DFT results

SrC2 in C2/c, #15 by r2SCAN meta-GGA → V/N 17.9 Å^3/atom; vs experimental value: volume = 19.25 Å³/atom (diffraction)